Relaxed structures from a DFT study of Sr on Nb's site in Nb2O5 (C2/c)

They can include metastable forms and reference structures, such as a clean host or a free molecule. Learned potentials proposed many of the starting structures, and made any amorphous part.

A periodic cell (Nb47O120Sr, charge +3, atomic moments summing to 1.7 μB), relaxed in r2SCAN with forces of up to 0.39 eV/Å left:
168
Lattice="-12.7944 0 -0.0595 -3.5454 7.3394 -10.813 -3.5454 -7.3394 -10.813" pbc="T T T"
O -7.661 0.136 -20.281
O -10.329 -0.312 -19.561
O -12.827 0.321 -19.167
O -15.648 -0.267 -18.765
O -11.781 -2.048 -18.274
O -18.17 0.42 -18.22
Nb -16.37 1.251 -17.655
Nb -9.937 -1.139 -17.585
Nb -6.359 -1.116 -17.615
Nb -12.788 1.305 -17.64
O -14.553 2.025 -17.6
O -8.161 -0.424 -17.544
O -17.367 -2.064 -16.969
O -10.969 0.396 -16.947
O -17.392 2.834 -16.922
O -13.493 -0.231 -16.532
O -7.078 -2.715 -16.433
O -7.063 2.215 -16.263
O -9.961 -2.143 -16.053
O -16.338 0.306 -16.07
O -9.881 2.741 -16.122
O -12.475 -2.749 -15.581
O -12.422 2.142 -15.602
O -6.058 -0.379 -15.509
Nb -13.485 -1.175 -14.98
O -8.858 -4.4 -14.875
Nb -10.626 -3.675 -14.89
Nb -7.044 -3.694 -14.922
O -15.243 -1.96 -14.888
Nb -17.042 -1.237 -14.92
O -8.874 0.448 -14.884
Nb -10.646 1.224 -14.935
O -15.209 2.871 -14.884
Nb -16.966 3.52 -14.939
Nb -13.428 3.694 -14.919
Nb -7.089 1.122 -14.803
O -11.663 -0.31 -14.258
O -11.635 4.565 -14.258
O -5.26 -2.815 -14.194
O -5.233 2.072 -14.156
O -14.18 0.36 -13.806
O -14.167 5.176 -13.771
O -7.797 -2.149 -13.749
O -7.78 2.706 -13.677
O -14.239 -4.604 -13.645
O -17.044 -5.178 -13.404
O -10.652 -2.655 -13.368
O -17.028 -0.289 -13.359
O -10.616 2.21 -13.397
O -16.991 4.606 -13.424
O -13.156 -1.938 -12.971
O -13.123 2.84 -12.883
O -6.755 5.275 -12.867
O -6.78 -4.531 -12.811
O -6.735 0.35 -12.797
Nb -14.075 -3.39 -12.284
Nb -14.121 1.321 -12.258
Nb -4.882 6.074 -12.252
Nb -11.449 -6.081 -12.182
O -9.674 -5.233 -12.211
Nb -4.982 -3.678 -12.17
Nb -7.754 -1.215 -12.207
Nb -11.274 -1.087 -12.23
O -9.515 -0.396 -12.161
O -15.945 1.987 -12.185
Nb -7.742 3.725 -12.178
Nb -11.285 3.764 -12.233
O -9.522 4.485 -12.197
Nb -14.191 6.132 -12.182
Nb -7.937 -5.969 -12.133
O -15.954 -3.033 -12.102
Nb -4.912 1.261 -12.129
O -12.362 0.414 -11.576
O -12.338 5.247 -11.617
O -5.98 -2.124 -11.494
O -5.981 2.776 -11.498
O -12.668 -4.613 -11.447
O -14.84 -0.325 -11.116
O -14.929 4.57 -11.098
O -8.515 -2.679 -11.006
O -8.525 2.208 -11.004
O -8.513 7.136 -11.011
O -11.468 -2.177 -10.767
O -4.812 -4.77 -10.672
O -11.304 2.774 -10.663
O -4.961 5.125 -10.699
O -11.333 -6.983 -10.632
O -4.875 0.227 -10.593
O -13.793 6.875 -10.292
O -7.488 -5.197 -10.203
O -14.018 -2.902 -10.179
O -13.874 2.084 -10.17
O -7.515 -0.319 -10.107
O -7.481 4.571 -10.132
Sr -15.051 -5.81 -9.883
Nb -5.681 -6.437 -9.759
O -10.331 5.383 -9.569
O -10.269 -4.394 -9.486
Nb -12.059 -3.691 -9.468
Nb -8.483 -3.681 -9.479
O -3.866 -1.94 -9.495
Nb -14.668 -1.125 -9.515
Nb -5.876 -1.107 -9.469
O -10.293 0.454 -9.49
Nb -12.025 1.324 -9.539
O -3.914 2.905 -9.453
Nb -14.936 3.635 -9.523
Nb -5.699 3.662 -9.455
Nb -12.194 6.114 -9.515
Nb -8.594 6.078 -9.487
Nb -8.572 1.309 -9.433
O -3.817 -3.201 -9.051
O -13.039 -0.331 -8.868
O -13.104 4.511 -8.854
O -6.614 -2.824 -8.815
O -6.703 2.104 -8.796
O -13.063 -5.1 -8.714
O -9.152 -2.148 -8.28
O -2.861 0.226 -8.328
O -9.249 2.777 -8.302
O -2.799 5.173 -8.309
O -12.023 -2.613 -7.994
O -12.045 2.187 -7.95
O -5.134 -5.131 -7.945
O -5.694 -0.282 -7.875
O -5.675 4.661 -7.937
O -3.815 -5.089 -7.837
O -8.02 -4.566 -7.509
O -14.581 -2.146 -7.468
O -14.595 2.779 -7.486
O -8.195 0.41 -7.419
Nb -6.449 -3.503 -6.757
Nb -12.773 -1.196 -6.755
Nb -9.254 -1.102 -6.775
O -11.016 -0.392 -6.776
Nb -2.838 1.252 -6.786
O -4.607 1.995 -6.779
Nb -12.828 3.742 -6.813
O -11.036 4.486 -6.804
O -4.605 -2.822 -6.716
Nb -6.417 1.335 -6.743
Nb -9.262 3.799 -6.747
Nb -2.852 -3.461 -6.436
O -13.827 0.342 -6.177
O -7.398 -2.02 -6.074
O -7.428 2.857 -6.103
O -9.919 -2.688 -5.656
O -3.548 -0.269 -5.602
O -9.962 2.228 -5.603
O -12.798 2.742 -5.282
O -12.77 -2.188 -5.239
O -6.393 0.345 -5.202
O -2.518 2.079 -4.756
O -2.556 -2.763 -4.691
O -8.917 -0.313 -4.741
O -5.334 -1.949 -4.051
Nb -7.097 -1.185 -4.052
O -11.72 0.472 -4.112
Nb -13.49 1.201 -4.142
Nb -9.942 1.238 -4.074
Nb -3.604 -1.082 -3.964
O -1.728 -0.352 -3.41
O -8.168 2.159 -3.41
O -4.329 0.371 -2.909
O -7.111 -0.23 -2.49
O -9.642 0.382 -2.047
O -12.404 -0.379 -1.377
O -2.466 0.312 -0.785

A periodic cell (Nb47O120Sr, charge -3), relaxed in r2SCAN:
168
Lattice="-12.7944 0 -0.0595 -3.5454 7.3394 -10.813 -3.5454 -7.3394 -10.813" pbc="T T T"
O -7.859 0.133 -20.316
O -10.396 -0.339 -19.587
O -12.877 0.261 -19.14
O -15.664 -0.278 -18.766
O -11.76 -2.097 -18.273
O -18.15 0.352 -18.068
Nb -9.947 -1.152 -17.629
Nb -6.368 -1.192 -17.552
O -8.159 -0.46 -17.555
Nb -16.369 1.287 -17.589
Nb -12.793 1.252 -17.61
O -14.557 1.986 -17.54
O -10.958 0.377 -16.954
O -17.354 -2.098 -16.945
O -17.366 2.847 -16.936
O -7.089 -2.742 -16.421
O -13.457 -0.281 -16.426
O -7.078 2.184 -16.403
O -9.95 -2.172 -16.1
O -9.934 2.733 -16.052
O -16.32 0.289 -16.037
O -12.451 -2.828 -15.603
O -12.447 2.084 -15.566
O -6.068 -0.38 -15.484
O -8.853 -4.444 -14.912
Nb -10.637 -3.703 -14.922
Nb -7.072 -3.713 -14.875
O -15.261 -1.996 -14.94
Nb -17.039 -1.253 -14.914
Nb -13.465 -1.303 -14.894
O -8.851 0.457 -14.905
Nb -10.645 1.18 -14.918
Nb -7.075 1.188 -14.877
O -15.273 2.911 -14.9
Nb -13.48 3.628 -14.923
Nb -17.052 3.656 -14.895
O -11.657 -0.35 -14.293
O -11.644 4.496 -14.277
O -5.286 -2.8 -14.212
O -5.267 2.097 -14.198
O -14.089 -4.473 -13.962
O -14.208 0.284 -13.759
O -14.148 5.141 -13.764
O -7.811 -2.163 -13.736
O -7.786 2.736 -13.72
O -17.071 -5.14 -13.426
O -10.616 -2.731 -13.388
O -17.041 -0.273 -13.374
O -10.616 2.141 -13.367
O -17.038 4.654 -13.37
O -13.115 -2.019 -12.931
O -13.148 2.781 -12.882
O -6.787 -4.514 -12.841
O -6.775 0.368 -12.832
O -6.771 5.286 -12.826
O -16.025 -2.777 -12.293
Nb -11.39 -6.07 -12.206
Nb -7.838 -6.04 -12.208
O -9.614 -5.314 -12.235
Nb -14.294 -3.729 -12.247
Nb -4.946 -3.607 -12.165
Nb -11.423 -1.207 -12.219
Nb -7.834 -1.171 -12.201
O -9.594 -0.455 -12.24
Nb -14.182 1.263 -12.228
Nb -4.967 1.262 -12.166
O -15.978 1.987 -12.212
Nb -11.329 3.674 -12.211
Nb -7.773 3.733 -12.188
O -9.554 4.437 -12.207
Nb -14.153 6.164 -12.219
Nb -4.962 6.207 -12.137
O -12.321 5.197 -11.653
O -15.026 -5.189 -11.571
O -12.39 0.377 -11.55
O -12.399 -4.532 -11.55
O -6.007 -2.092 -11.518
O -5.993 2.804 -11.518
O -14.912 4.548 -11.112
O -8.546 7.073 -11.053
O -8.537 -2.697 -11.025
O -14.9 -0.278 -11.046
O -8.514 2.164 -11.045
O -11.319 -7.047 -10.674
O -11.356 -2.141 -10.673
O -11.342 2.711 -10.653
O -4.979 5.121 -10.677
O -4.936 -4.629 -10.636
O -4.968 0.285 -10.63
O -13.722 6.736 -10.333
O -7.584 -5.234 -10.199
O -13.926 -2.842 -10.206
O -7.49 -0.358 -10.156
O -13.879 2.086 -10.167
O -7.491 4.537 -10.152
Sr -15.049 -6.214 -9.547
Nb -5.752 -6.152 -9.496
O -10.316 -4.416 -9.505
Nb -12.122 -3.718 -9.501
Nb -8.546 -3.697 -9.491
O -3.908 -1.966 -9.489
Nb -14.899 -1.28 -9.523
Nb -5.7 -1.273 -9.487
O -10.291 0.445 -9.502
Nb -12.077 1.184 -9.509
Nb -8.515 1.186 -9.508
O -3.894 2.916 -9.452
Nb -14.895 3.646 -9.539
Nb -5.685 3.627 -9.48
O -10.296 5.317 -9.541
Nb -12.098 6.087 -9.497
Nb -8.545 6.086 -9.514
O -13.108 -0.354 -8.869
O -6.714 -2.809 -8.834
O -6.702 2.082 -8.839
O -13.079 4.493 -8.849
O -12.979 -5.192 -8.723
O -9.223 2.738 -8.376
O -2.99 -4.357 -8.294
O -9.239 -2.145 -8.329
O -2.835 0.285 -8.312
O -2.776 5.215 -8.324
O -12.071 -2.666 -7.992
O -5.68 -0.28 -7.954
O -12.071 2.146 -7.959
O -5.669 4.641 -7.965
O -5.669 -5.16 -7.91
O -8.228 -4.54 -7.468
O -14.587 -2.025 -7.466
O -8.195 0.37 -7.463
O -14.597 2.809 -7.47
Nb -6.376 -3.654 -6.799
Nb -12.779 -1.182 -6.807
Nb -9.209 -1.173 -6.783
O -10.998 -0.437 -6.787
Nb -6.393 1.258 -6.789
Nb -2.822 1.263 -6.776
O -4.608 1.992 -6.788
Nb -12.794 3.713 -6.817
Nb -9.221 3.709 -6.825
O -11.007 4.436 -6.816
Nb -2.841 -3.572 -6.734
O -4.648 -2.836 -6.691
O -13.807 0.376 -6.154
O -7.409 2.805 -6.161
O -7.43 -2.09 -6.142
O -9.923 2.114 -5.735
O -9.952 -2.726 -5.646
O -3.528 -0.272 -5.606
O -12.777 -2.148 -5.259
O -6.373 0.273 -5.26
O -12.773 2.721 -5.283
O -8.901 -0.352 -4.756
O -2.513 2.088 -4.729
O -2.504 -2.767 -4.638
O -5.325 -1.976 -4.06
Nb -7.133 -1.271 -4.093
Nb -3.555 -1.24 -4.052
O -11.71 0.473 -4.084
Nb -13.5 1.179 -4.125
Nb -9.935 1.252 -4.125
O -8.091 2.074 -3.475
O -1.727 -0.342 -3.375
O -4.278 0.31 -2.935
O -7.113 -0.286 -2.558
O -9.624 0.381 -2.094
O -12.406 -0.463 -1.379
O -2.511 0.38 -0.745

A periodic cell (Nb47O120Sr, charge -1), relaxed in r2SCAN:
168
Lattice="-12.7944 0 -0.0595 -3.5454 7.3394 -10.813 -3.5454 -7.3394 -10.813" pbc="T T T"
O -7.691 0.219 -20.21
O -10.341 -0.377 -19.592
O -12.835 0.28 -19.165
O -15.648 -0.298 -18.772
O -11.791 -2.111 -18.269
O -18.168 0.377 -18.232
Nb -16.403 1.273 -17.656
Nb -9.967 -1.164 -17.616
Nb -6.375 -1.13 -17.634
Nb -12.803 1.301 -17.649
O -14.581 1.989 -17.597
O -8.191 -0.464 -17.547
O -17.388 -2.082 -16.984
O -10.989 0.366 -16.96
O -17.377 2.835 -16.946
O -13.508 -0.27 -16.508
O -7.102 -2.714 -16.431
O -7.104 2.181 -16.4
O -9.989 -2.179 -16.076
O -16.35 0.288 -16.092
O -9.943 2.724 -16.055
O -12.489 -2.799 -15.576
O -12.47 2.069 -15.584
O -6.078 -0.361 -15.537
Nb -13.502 -1.237 -14.977
O -8.883 -4.414 -14.89
Nb -10.658 -3.691 -14.903
Nb -7.084 -3.67 -14.899
O -15.279 -1.995 -14.948
Nb -17.059 -1.237 -14.948
O -8.874 0.448 -14.896
Nb -10.66 1.185 -14.94
Nb -7.093 1.182 -14.882
O -15.275 2.893 -14.91
Nb -17.054 3.639 -14.903
Nb -13.491 3.619 -14.927
O -11.687 -0.362 -14.269
O -11.652 4.494 -14.269
O -5.303 -2.785 -14.223
O -5.275 2.09 -14.199
O -14.218 0.278 -13.771
O -14.165 5.132 -13.774
O -7.828 -2.143 -13.735
O -7.791 2.717 -13.704
O -14.313 -4.678 -13.56
O -17.135 -5.124 -13.466
O -10.645 -2.699 -13.369
O -17.047 -0.27 -13.4
O -10.641 2.129 -13.375
O -17.025 4.638 -13.37
O -13.169 -2.036 -12.975
O -13.163 2.768 -12.883
O -6.797 -4.503 -12.818
O -6.764 0.353 -12.835
O -6.765 5.272 -12.821
O -14.883 -5.177 -12.307
Nb -11.413 -6.057 -12.189
Nb -7.841 -6.057 -12.187
O -9.621 -5.328 -12.225
Nb -4.991 -3.661 -12.174
O -16.02 -2.78 -12.235
Nb -7.776 -1.187 -12.185
Nb -11.316 -1.131 -12.237
O -9.556 -0.414 -12.166
Nb -14.171 1.246 -12.225
Nb -4.961 1.267 -12.174
O -15.968 1.961 -12.195
Nb -11.331 3.665 -12.211
Nb -7.776 3.725 -12.18
O -9.564 4.429 -12.207
Nb -14.171 6.099 -12.193
Nb -4.953 6.18 -12.143
Nb -14.207 -3.299 -12.036
O -12.383 0.367 -11.571
O -12.344 5.181 -11.629
O -12.467 -4.532 -11.482
O -6.008 -2.118 -11.508
O -5.995 2.794 -11.511
O -14.857 -0.355 -11.051
O -14.927 4.514 -11.111
O -8.543 -2.698 -11.035
O -8.526 2.174 -11.014
O -8.529 7.078 -11.039
O -11.341 -7.048 -10.673
O -4.814 -4.69 -10.668
O -11.463 -2.157 -10.734
O -11.352 2.698 -10.652
O -4.957 0.267 -10.642
O -4.98 5.139 -10.649
O -13.771 6.762 -10.303
O -7.51 -5.213 -10.207
O -13.894 2.05 -10.161
O -14.023 -2.929 -10.124
O -7.478 -0.352 -10.137
O -7.499 4.529 -10.142
Sr -15.008 -5.948 -9.967
O -10.312 5.327 -9.557
Nb -5.686 -6.227 -9.473
O -10.259 -4.441 -9.487
Nb -12.026 -3.735 -9.472
Nb -8.475 -3.703 -9.505
O -3.911 -1.974 -9.453
Nb -5.693 -1.237 -9.465
O -10.303 0.432 -9.494
Nb -12.079 1.193 -9.492
Nb -8.527 1.184 -9.489
O -3.918 2.89 -9.452
Nb -14.925 3.611 -9.53
Nb -5.703 3.627 -9.466
Nb -12.143 6.079 -9.504
Nb -8.568 6.072 -9.503
Nb -14.959 -1.169 -9.409
O -13.108 -0.362 -8.854
O -13.105 4.473 -8.851
O -12.983 -5.191 -8.779
O -6.712 -2.786 -8.825
O -6.724 2.084 -8.813
O -9.255 -2.137 -8.372
O -2.978 -4.439 -8.29
O -2.878 0.328 -8.31
O -9.26 2.685 -8.299
O -2.814 5.161 -8.328
O -12.047 -2.656 -7.982
O -5.695 -5.14 -7.936
O -5.666 -0.266 -7.927
O -12.079 2.146 -7.945
O -5.691 4.613 -7.934
O -8.233 -4.506 -7.471
O -14.584 -2.036 -7.465
O -14.615 2.797 -7.464
O -8.196 0.353 -7.443
Nb -6.349 -3.653 -6.803
Nb -2.828 -3.611 -6.752
Nb -12.766 -1.179 -6.795
Nb -9.208 -1.22 -6.809
O -10.986 -0.438 -6.757
Nb -6.434 1.258 -6.766
O -4.637 2.008 -6.764
Nb -12.815 3.731 -6.819
Nb -9.251 3.71 -6.784
O -11.029 4.445 -6.815
O -4.633 -2.839 -6.688
Nb -2.865 1.306 -6.715
O -13.82 0.374 -6.154
O -7.428 -2.087 -6.132
O -7.454 2.792 -6.109
O -9.954 -2.748 -5.662
O -3.538 -0.275 -5.607
O -9.987 2.214 -5.538
O -12.775 -2.16 -5.259
O -12.8 2.732 -5.285
O -6.398 0.271 -5.241
O -8.921 -0.371 -4.757
O -2.549 2.094 -4.747
O -2.499 -2.775 -4.642
Nb -13.505 1.174 -4.156
Nb -7.093 -1.301 -4.076
Nb -9.905 1.119 -4.079
O -5.308 -1.993 -4.032
Nb -3.528 -1.247 -4.049
O -11.727 0.464 -4.048
O -1.723 -0.348 -3.38
O -8.196 2.131 -3.417
O -4.253 0.307 -2.921
O -7.121 -0.261 -2.576
O -9.606 0.324 -2.069
O -12.401 -0.448 -1.332
O -2.471 0.367 -0.713

A periodic cell (Nb47O120Sr, charge +1), relaxed in r2SCAN with forces of up to 0.24 eV/Å left:
168
Lattice="-12.7944 0 -0.0595 -3.5454 7.3394 -10.813 -3.5454 -7.3394 -10.813" pbc="T T T"
O -7.674 0.241 -20.199
O -10.339 -0.369 -19.598
O -12.832 0.307 -19.194
O -15.659 -0.29 -18.779
O -11.804 -2.09 -18.283
O -18.173 0.379 -18.233
Nb -16.406 1.271 -17.655
Nb -12.81 1.325 -17.676
Nb -9.97 -1.147 -17.627
Nb -6.375 -1.12 -17.631
O -14.592 2.003 -17.626
O -8.197 -0.461 -17.538
O -17.393 -2.076 -16.974
O -11.005 0.375 -16.972
O -17.389 2.838 -16.959
O -13.543 -0.262 -16.566
O -7.093 -2.719 -16.41
O -7.114 2.184 -16.406
O -10.004 -2.164 -16.075
O -16.356 0.294 -16.088
O -9.956 2.737 -16.069
O -12.517 -2.774 -15.577
O -12.485 2.069 -15.598
O -6.083 -0.367 -15.525
Nb -13.506 -1.178 -15.02
Nb -10.661 1.205 -14.957
O -8.88 -4.394 -14.862
Nb -10.654 -3.659 -14.921
Nb -7.067 -3.669 -14.883
O -15.273 -1.965 -14.932
Nb -17.06 -1.233 -14.939
O -8.881 0.454 -14.897
Nb -7.099 1.187 -14.887
O -15.291 2.897 -14.928
Nb -17.069 3.642 -14.913
Nb -13.51 3.611 -14.94
O -11.697 -0.353 -14.27
O -11.658 4.495 -14.289
O -5.246 -2.839 -14.191
O -5.283 2.096 -14.202
O -14.222 0.312 -13.792
O -14.172 5.135 -13.792
O -7.771 -2.166 -13.689
O -7.798 2.724 -13.71
O -14.445 -4.639 -13.636
O -10.679 -2.667 -13.387
O -17.061 -0.28 -13.384
O -10.652 2.135 -13.384
O -17.033 4.656 -13.39
O -16.717 -5.166 -13.335
O -13.2 -1.973 -12.958
O -13.17 2.781 -12.891
O -15.435 -5.362 -12.8
O -6.648 -4.594 -12.846
O -6.769 0.367 -12.83
O -6.772 5.285 -12.842
O -9.648 -5.331 -12.253
Nb -11.425 -6.117 -12.237
Nb -7.866 -6.085 -12.172
O -15.987 -2.871 -12.219
Nb -11.304 -1.086 -12.244
Nb -7.788 -1.146 -12.169
O -9.55 -0.371 -12.168
Nb -14.184 1.262 -12.232
Nb -4.966 1.279 -12.166
O -15.977 1.979 -12.201
Nb -11.338 3.661 -12.211
Nb -7.785 3.728 -12.186
O -9.573 4.435 -12.223
Nb -14.18 6.071 -12.195
Nb -5.046 -3.599 -12.132
Nb -14.154 -3.267 -12.108
Nb -4.957 6.169 -12.134
O -12.392 0.377 -11.578
O -12.352 5.186 -11.639
O -12.697 -4.626 -11.514
O -5.993 -2.086 -11.473
O -6.005 2.805 -11.514
O -14.877 -0.342 -11.07
O -14.941 4.504 -11.106
O -8.537 7.084 -11.055
O -8.534 -2.683 -11.047
O -8.539 2.185 -11.022
O -11.497 -2.203 -10.803
O -11.362 -7.038 -10.69
O -4.808 -4.686 -10.671
O -11.361 2.706 -10.65
O -4.971 0.292 -10.624
O -4.983 5.133 -10.642
O -13.783 6.77 -10.303
O -7.511 -5.194 -10.228
O -14.051 -2.923 -10.173
O -13.902 2.052 -10.159
O -7.488 -0.341 -10.136
O -7.51 4.541 -10.148
Sr -15.013 -5.92 -10.028
O -10.286 -4.446 -9.575
O -10.322 5.346 -9.571
Nb -5.68 -6.234 -9.488
Nb -12.057 -3.78 -9.544
Nb -8.489 -3.696 -9.522
O -3.929 -1.96 -9.464
O -10.321 0.44 -9.509
Nb -12.099 1.208 -9.483
Nb -8.553 1.206 -9.491
Nb -14.942 3.611 -9.518
Nb -5.714 3.625 -9.46
Nb -12.171 6.074 -9.502
Nb -8.582 6.069 -9.5
Nb -14.973 -1.176 -9.441
Nb -5.706 -1.197 -9.431
O -3.932 2.881 -9.435
O -13.115 -0.375 -8.872
O -13.006 -5.2 -8.8
O -6.729 -2.762 -8.828
O -6.743 2.088 -8.809
O -13.117 4.472 -8.843
O -9.284 -2.136 -8.4
O -2.985 -4.455 -8.306
O -2.893 0.327 -8.312
O -9.27 2.705 -8.305
O -2.823 5.156 -8.316
O -12.021 -2.712 -8.026
O -5.711 -5.129 -7.948
O -5.659 -0.251 -7.884
O -12.094 2.142 -7.927
O -5.707 4.62 -7.934
O -8.251 -4.48 -7.495
O -14.588 -2.05 -7.5
O -8.21 0.356 -7.446
O -14.626 2.788 -7.447
Nb -12.729 -1.284 -6.885
Nb -6.342 -3.654 -6.83
Nb -2.838 -3.625 -6.772
Nb -9.215 -1.239 -6.831
O -10.997 -0.455 -6.791
Nb -6.482 1.271 -6.758
O -4.676 2.044 -6.763
Nb -12.831 3.735 -6.807
Nb -9.271 3.739 -6.792
O -11.048 4.46 -6.82
O -4.635 -2.829 -6.702
Nb -2.939 1.321 -6.746
O -13.783 0.357 -6.19
O -7.435 -2.071 -6.131
O -7.476 2.815 -6.097
O -9.96 -2.75 -5.676
O -3.509 -0.237 -5.587
O -9.993 2.195 -5.587
O -12.782 -2.164 -5.291
O -6.424 0.295 -5.226
O -12.799 2.759 -5.25
O -8.939 -0.373 -4.773
O -2.504 -2.752 -4.656
O -2.501 2.093 -4.725
Nb -13.514 1.045 -4.395
O -5.32 -1.984 -4.057
Nb -7.113 -1.325 -4.113
O -11.748 0.476 -4.098
Nb -9.886 1.128 -4.12
Nb -3.544 -1.253 -4.043
O -1.714 -0.295 -3.366
O -8.275 2.178 -3.411
O -4.27 0.303 -2.916
O -7.188 -0.262 -2.591
O -9.696 0.359 -2.07
O -12.407 -0.463 -1.304
O -2.476 0.358 -0.702

A periodic cell (Nb47O120Sr, charge -2, atomic moments summing to 0.8 μB), relaxed in r2SCAN:
168
Lattice="-12.7944 0 -0.0595 -3.5454 7.3394 -10.813 -3.5454 -7.3394 -10.813" pbc="T T T"
O -7.776 0.161 -20.248
O -10.371 -0.363 -19.586
O -12.858 0.264 -19.151
O -15.651 -0.295 -18.766
O -11.773 -2.107 -18.268
O -18.161 0.363 -18.174
Nb -9.954 -1.16 -17.622
Nb -6.368 -1.164 -17.598
Nb -16.383 1.275 -17.625
Nb -12.799 1.27 -17.628
O -14.569 1.982 -17.566
O -8.173 -0.468 -17.545
O -17.367 -2.092 -16.968
O -10.97 0.37 -16.957
O -17.372 2.834 -16.942
O -13.476 -0.28 -16.459
O -7.088 -2.731 -16.425
O -7.092 2.177 -16.402
O -9.976 -2.179 -16.086
O -16.336 0.284 -16.069
O -9.935 2.727 -16.047
O -12.477 -2.83 -15.581
O -12.456 2.072 -15.573
O -6.07 -0.372 -15.518
O -8.86 -4.437 -14.902
Nb -10.638 -3.702 -14.913
Nb -7.068 -3.699 -14.889
O -15.269 -1.998 -14.94
Nb -13.481 -1.276 -14.928
Nb -17.049 -1.25 -14.932
O -8.86 0.447 -14.9
Nb -10.649 1.176 -14.927
Nb -7.082 1.181 -14.88
O -15.269 2.896 -14.903
Nb -17.048 3.64 -14.898
Nb -13.482 3.618 -14.925
O -11.669 -0.36 -14.285
O -11.643 4.488 -14.272
O -5.29 -2.795 -14.214
O -5.271 2.088 -14.2
O -14.147 -4.504 -13.832
O -14.21 0.272 -13.757
O -14.151 5.135 -13.769
O -7.816 -2.16 -13.736
O -7.788 2.719 -13.711
O -17.101 -5.129 -13.442
O -10.623 -2.725 -13.377
O -17.044 -0.272 -13.392
O -10.626 2.128 -13.37
O -17.03 4.638 -13.37
O -13.131 -2.045 -12.952
O -13.152 2.772 -12.883
O -6.788 -4.512 -12.829
O -6.769 0.354 -12.833
O -6.765 5.271 -12.822
Nb -11.396 -6.068 -12.191
Nb -7.829 -6.049 -12.199
O -9.61 -5.331 -12.226
Nb -4.957 -3.638 -12.162
Nb -14.258 -3.516 -12.155
O -16.033 -2.748 -12.247
Nb -11.375 -1.178 -12.229
Nb -7.805 -1.187 -12.195
O -9.579 -0.448 -12.21
Nb -14.178 1.257 -12.224
Nb -4.965 1.257 -12.17
O -15.974 1.973 -12.208
Nb -11.326 3.663 -12.21
Nb -7.772 3.721 -12.182
O -9.555 4.428 -12.206
Nb -14.154 6.129 -12.206
Nb -4.954 6.186 -12.137
O -14.99 -5.207 -11.891
O -12.387 0.365 -11.563
O -12.326 5.183 -11.643
O -12.408 -4.534 -11.509
O -6.012 -2.115 -11.509
O -5.993 2.793 -11.513
O -14.913 4.522 -11.114
O -8.541 -2.707 -11.029
O -14.883 -0.305 -11.037
O -8.519 2.163 -11.027
O -8.535 7.068 -11.047
O -11.326 -7.056 -10.67
O -11.405 -2.152 -10.699
O -11.343 2.697 -10.653
O -4.976 5.121 -10.66
O -4.873 -4.663 -10.64
O -4.963 0.268 -10.637
O -13.742 6.734 -10.313
O -7.543 -5.234 -10.199
O -13.977 -2.906 -10.188
O -13.881 2.064 -10.166
O -7.485 -0.362 -10.146
O -7.493 4.527 -10.146
Sr -15.02 -6.082 -9.74
Nb -5.716 -6.193 -9.477
O -10.284 -4.438 -9.488
Nb -12.064 -3.733 -9.49
Nb -8.505 -3.707 -9.497
O -3.909 -1.972 -9.467
Nb -14.917 -1.253 -9.478
Nb -5.699 -1.263 -9.476
O -10.295 0.431 -9.499
Nb -12.077 1.181 -9.501
Nb -8.52 1.177 -9.496
O -3.904 2.894 -9.453
Nb -14.907 3.624 -9.536
Nb -5.69 3.621 -9.47
O -10.3 5.312 -9.546
Nb -12.113 6.074 -9.498
Nb -8.553 6.075 -9.512
O -13.106 -0.369 -8.865
O -13.088 4.475 -8.851
O -6.71 -2.809 -8.829
O -6.712 2.077 -8.824
O -12.972 -5.195 -8.748
O -9.243 -2.149 -8.351
O -2.994 -4.386 -8.289
O -2.846 0.284 -8.306
O -9.241 2.704 -8.333
O -2.794 5.176 -8.325
O -12.059 -2.665 -7.99
O -12.072 2.137 -7.952
O -5.678 -5.16 -7.914
O -5.678 -0.28 -7.941
O -5.677 4.624 -7.949
O -8.226 -4.531 -7.466
O -14.581 -2.04 -7.463
O -14.6 2.793 -7.468
O -8.196 0.356 -7.449
Nb -6.363 -3.657 -6.794
Nb -12.771 -1.189 -6.801
Nb -9.208 -1.204 -6.798
O -10.99 -0.443 -6.77
Nb -6.407 1.253 -6.775
Nb -2.835 1.267 -6.755
O -4.617 1.988 -6.777
Nb -12.804 3.714 -6.819
Nb -9.231 3.71 -6.806
O -11.015 4.434 -6.815
Nb -2.836 -3.592 -6.735
O -4.641 -2.84 -6.683
O -7.427 -2.096 -6.135
O -13.805 0.369 -6.148
O -7.429 2.793 -6.136
O -9.949 -2.743 -5.654
O -3.527 -0.28 -5.602
O -9.95 2.154 -5.635
O -12.77 -2.16 -5.257
O -12.783 2.72 -5.285
O -6.385 0.262 -5.249
O -8.908 -0.376 -4.753
O -2.525 2.084 -4.737
O -2.496 -2.777 -4.637
Nb -7.103 -1.295 -4.081
Nb -13.499 1.174 -4.135
Nb -9.899 1.167 -4.104
O -5.309 -1.994 -4.044
Nb -3.536 -1.249 -4.046
O -11.708 0.482 -4.044
O -1.716 -0.35 -3.374
O -8.131 2.087 -3.449
O -4.26 0.301 -2.926
O -7.112 -0.283 -2.565
O -9.611 0.356 -2.078
O -12.4 -0.476 -1.35
O -2.486 0.366 -0.726
